Calculated properties

Q: What does HSE06@PBE give for the (1 1 0) surface of InP (t_film = 12.5 Å)?
A: The E_vac − E_CBM is 3.8 eV.
In the lab, the (110) surface of InP (F-43m) shows an electron affinity of 4.4 eV ((110) face, derived from the photoelectric threshold).

Task: estimate the PET-MAD-S 1.6 (machine-learned potential) result for GeSi2 (space group P3m1, No. 156).
Answer: formation enthalpy 0.0 eV/atom